Calculated properties

At the r²SCAN level, monoclinic NbPt<sub>2</sub>Se<sub>4</sub>STe (Cm, No. 8) shows a density of states within about 0.2 eV of the Fermi energy of 0.266 states/eV per atom.

According to r²SCAN, monoclinic Ta<sub>2</sub>Co<sub>2</sub>SiGe (Pm, No. 6) (lattice parameters set to Ta<sub>2</sub>Pt<sub>2</sub>SiGe values) has a density of states within about 0.2 eV of the Fermi energy of 0.760 states/eV per atom.

According to TM, orthorhombic Ni<sub>3</sub>Cu<sub>3</sub>Sn<sub>2</sub> (Pmmm, No. 47) has a density of states within about 0.2 eV of the Fermi energy of 0.535 states/eV per atom.

According to PBEsol, RuIrCu2Al2 (Fmm2) has a density of states within about 0.2 eV of the Fermi energy of 0.530 states/eV per atom, a polycrystalline shear modulus in the Voigt-Reuss-Hill approximation of 28.90 GPa, an aggregate Young's modulus Y (VRH) of 82.61 GPa, a Poisson's ratio (Voigt–Reuss–Hill average) of 0.429, a polycrystalline P-wave velocity of 4.873 km/s and a transverse sound velocity v<sub>t</sub> of the polycrystalline aggregate of 1.715 km/s.

According to r²SCAN, cubic Pb<sub>2</sub>CrWO<sub>6</sub> (Fm-3m, No. 225) (+0.8% uniaxial strain parallel to [110]) has a density of states within about 0.2 eV of the Fermi energy of 0.222 states/eV per atom, a degree of spin polarisation around E<sub>F</sub> of -99.92 %, a maximum site-projected spin moment of 2.581 μ_B, a strain energy per atom of 0.420 meV atom⁻¹ and a uniaxial stress (tension positive) of 1.562 GPa.

According to PBEsol, orthorhombic La<sub>2</sub>PtAu (Pmc2<sub>1</sub>, No. 26) has a density of states within about 0.2 eV of the Fermi energy of 0.796 states/eV per atom.

At the rev-vdW-DF2 level, monoclinic PtIrGeSi (Pm, No. 6) ((010) in-plane biaxial strain of -0.75%) shows a density of states within about 0.2 eV of the Fermi energy of 0.155 states/eV per atom, a strain energy per atom of 1.640 meV atom⁻¹ and a mean in-plane stress (negative in compression) of -2.303 GPa.

At the HSE06 level, GaGeSb (P-3m1) shows a density of states within about 0.2 eV of the Fermi energy of 0.037 states/eV per atom.

According to LDA, tetragonal Ag<sub>3</sub>In (I4/mmm, No. 139) (+0.8% uniaxial strain parallel to [001]) has a density of states within about 0.2 eV of the Fermi energy of 0.303 states/eV per atom and an avg. Fermi velocity v<sub>F</sub> of 12.25 10⁵ m/s.

According to HSE06, tetragonal AuPd<sub>2</sub>In<sub>2</sub> (I4mm, No. 107) has a density of states within about 0.2 eV of the Fermi energy of 0.326 states/eV per atom.

According to OFR2, NiS2F2 (C2/m) has a density of states within about 0.2 eV of the Fermi energy of 0.479 states/eV per atom, a degree of spin polarisation around E<sub>F</sub> of -50.68 % and a maximum site-projected spin moment of 1.612 μ_B.

At the LDA level, trigonal Zr<sub>3</sub>S<sub>4</sub>Te<sub>2</sub> (P3m1, No. 156) shows a density of states within about 0.2 eV of the Fermi energy of 0.273 states/eV per atom.

At the PBEsol level, CoNi2Hg (P4/mmm) shows a density of states within about 0.2 eV of the Fermi energy of 1.072 states/eV per atom, an avg. Fermi velocity v<sub>F</sub> of 2.534 10⁵ m/s, a degree of spin polarisation around E<sub>F</sub> of -66.49 %, a polycrystalline shear modulus in the Voigt-Reuss-Hill approximation of 53.06 GPa, an aggregate Young's modulus Y (VRH) of 144.4 GPa and a C<sub>11</sub> of 249.5 GPa.

According to BEEF-vdW, monoclinic RuIrCu<sub>3</sub>Al<sub>5</sub> (Cm, No. 8) has a density of states within about 0.2 eV of the Fermi energy of 0.323 states/eV per atom.

According to HSE06, CsCl-type indium(II) selenide has a density of states within about 0.2 eV of the Fermi energy of 0.236 states/eV per atom and an avg. Fermi velocity v<sub>F</sub> of 11.54 10⁵ m/s.

According to PBEsol, tetragonal TaFeGa<sub>5</sub> (P4/mmm, No. 123) ((001) in-plane biaxial strain of -1.5%) (remark: doubtful: the k-mesh, or the interpolation on it, may be too coarse) has a density of states within about 0.2 eV of the Fermi energy of 0.467 states/eV per atom.

According to r²SCAN+rVV10, α-iron sesquioxide (R-3c, No. 167) (pressure: 5 GPa) (remark: doubtful: the run may have ended in a false, metastable or unconverged electronic or spin state) has a density of states within about 0.2 eV of the Fermi energy of 0.956 states/eV per atom, a degree of spin polarisation around E<sub>F</sub> of -34.90 % and a maximum site-projected spin moment of 2.808 μ_B. As measured, Fe2O3 (R-3c) at ambient pressure has an ordered moment of 4.22 μB (powder, for Fe, neutron diffraction).

According to LDA, orthorhombic Ti<sub>2</sub>Fe<sub>7</sub> (Fmmm, No. 69) has a density of states within about 0.2 eV of the Fermi energy of 1.232 states/eV per atom, a degree of spin polarisation around E<sub>F</sub> of 1.20 % and a maximum site-projected spin moment of 1.747 μ_B.

According to PBEsol, tetragonal Ni<sub>3</sub>Li (I4/mmm, No. 139) has a density of states within about 0.2 eV of the Fermi energy of 1.026 states/eV per atom, a degree of spin polarisation around E<sub>F</sub> of -51.58 %, a maximum site-projected spin moment of 0.510 μ_B, a MAE per atom (> 0 for easy axis) of 0.000 meV atom⁻¹, a volumetric magnetocrystalline anisotropy K<sub>mc</sub> (positive for easy axis, negative for easy plane) of 0.006 MJ/m³ and an orbital moment m<sub>orb</sub> of the most strongly magnetic element of 0.036 μ_B.

According to PBEsol+SOC, cubic MgPtNiIn (F-43m, No. 216) (-1% uniaxial strain parallel to [111]) has a density of states within about 0.2 eV of the Fermi energy of 0.514 states/eV per atom and an avg. Fermi velocity v<sub>F</sub> of 6.495 10⁵ m/s.

At the TPSS level, tetragonal MgLaAgSi<sub>2</sub> (I-4m2, No. 119) shows a density of states within about 0.2 eV of the Fermi energy of 0.493 states/eV per atom.

At the rSCAN level, tetragonal Zr<sub>5</sub>Te<sub>4</sub> (I4/m, No. 87) ((001) in-plane biaxial strain of -0.8%) shows a density of states within about 0.2 eV of the Fermi energy of 0.569 states/eV per atom.

According to PBEsol, ScNi2 (Fd-3m) (+2% uniaxial strain along [001], other dimensions held) has a density of states within about 0.2 eV of the Fermi energy of 0.743 states/eV per atom, a strain energy per atom of 3.654 meV atom⁻¹ and a uniaxial stress (tension positive) of 4.302 GPa.

At the r²SCAN+SOC level, rhombohedral Au<sub>2</sub>SnSb<sub>2</sub> (R-3m, No. 166) ((0001) in-plane biaxial strain of -3%) shows a density of states within about 0.2 eV of the Fermi energy of 0.441 states/eV per atom.

At the SOGGA11 level, cubic Mg<sub>7</sub>Sn (Fm-3m, No. 225) ((001) in-plane biaxial strain of +2%) shows a density of states within about 0.2 eV of the Fermi energy of 0.424 states/eV per atom, a strain energy per atom of 3.226 meV atom⁻¹ and a mean in-plane stress (negative in compression) of 0.911 GPa.

According to r²SCAN, α-elemental bismuth (remark: doubtful: the k-mesh, or the interpolation on it, may be too coarse) has a density of states within about 0.2 eV of the Fermi energy of 0.071 states/eV per atom.

At the LDA level, trigonal In<sub>4</sub>NPAs<sub>2</sub> (P3m1, No. 156) (pressure: 2 GPa) shows a density of states within about 0.2 eV of the Fermi energy of 0.103 states/eV per atom.

According to HSE06+D3(BJ), HfTa2S2Se4 (P3m1) (+4.5% biaxial strain in the (0001) plane) has a density of states within about 0.2 eV of the Fermi energy of 0.405 states/eV per atom.

According to v2-sregTM, rhombohedral Ti<sub>5</sub>Si (R32, No. 155) (pressure: 7.5 GPa) has a density of states within about 0.2 eV of the Fermi energy of 0.860 states/eV per atom.

At the optB86b-vdW level, tetragonal Mn<sub>5</sub>Rh (P4/mmm, No. 123) shows a density of states within about 0.2 eV of the Fermi energy of 1.588 states/eV per atom, a degree of spin polarisation around E<sub>F</sub> of -23.89 % and a maximum site-projected spin moment of 3.465 μ_B.

According to AM05, VPd3 (Pm-3m) (-1% biaxial strain in the (001) plane) has a density of states within about 0.2 eV of the Fermi energy of 1.140 states/eV per atom, a degree of spin polarisation around E<sub>F</sub> of 89.11 %, a maximum site-projected spin moment of 1.274 μ_B, a strain energy per atom of 2.685 meV atom⁻¹ and a mean in-plane stress (negative in compression) of -2.966 GPa.

At the PBEsol+D3(BJ) level, orthorhombic Sb<sub>4</sub>SeTe<sub>5</sub> (Imm2, No. 44) shows a density of states within about 0.2 eV of the Fermi energy of 0.642 states/eV per atom.